Calculated properties

## CoReGe [P6_3/mmc]
HISS results
remark: doubtful: the result may have an error that comes from the set-up or the analysis
minimum optical phonon frequency ω_min at the Γ point (imaginary modes negative): -272.4 cm⁻¹

## Nb3B4 [Immm]
optB88-vdW results
volume per atom: 11 Å^3/atom
observed: volume 10.97 Å³/atom (diffraction)

## Mn2CoZn [P4mm], at 5 GPa
r²SCAN results
volume per atom: 13 Å^3/atom

## CuSi2P3 [Imm2]
HSE results
theoretical min. direct gap: 0.292 eV

## Co3Pt2 [R-3m]
MS1 results
remark: doubtful: it includes the strain energy of another functional's geometry
formation energy per atom: -0.1 eV per atom

## Ga2In2As3Sb [P3m1], 1 GPa
GGA-PBEsol results
minimum optical phonon frequency ω_min at the Γ point (imaginary modes negative): 25.77 cm⁻¹

## Ni2W [Immm]
PET-OMat-S (machine-learned potential) results
remark: without LO-TO splitting
highest Γ-point phonon frequency: 256 cm⁻¹

## K2NiF4-type dicalcium silicate
B3PW91 results
theoretical min. direct gap: 7.233 eV

## MgAg2SiSe4 [I-42m], -1.5% uniaxial strain along [001]
N12-SX results
theoretical min. direct gap: 1.906 eV
energy difference ΔE with respect to the unstrained lattice: 0.638 meV/atom
axial stress under uniaxial loading (tensile positive): -0.502 GPa

## Ag2MgSiTe4 [I-42m]
PET-OMat-S+D3(BJ) (machine-learned potential) results
minimum optical phonon frequency ω_min at the Γ point (imaginary modes negative): 27.65 cm⁻¹
average κ_L at 300 K: 0.604 W/(m·K)
lattice contribution to the thermal conductivity normal to the c axis at 300 K: 0.686 W/(m·K)
lattice thermal conductivity parallel to c (300 K): 0.441 W/(m·K)
mean phonon thermal conductivity κ_ph at 300 K, excluding phonon-isotope scattering: 0.611 W/(m·K)

## V2ScN [Cmmm]
LDA results
average DOS within approximately ±0.2 eV of the Fermi level: 0.922 states/eV per atom
Fermi velocity averaged over the Fermi surface: 2.204 10⁵ m/s

## Ca4TaNbN6 [C2]
r²SCAN+rVV10 results
volume per atom: 15 Å^3/atom